Computed values

cubic Tl2Te (space group Fm-3m); r2SCAN+rVV10; atomic volume 38.9 Å^3/atom; vs expt.: Tl2Te (C2/c): volume = 32.68 Å³/atom (293 K, diffraction)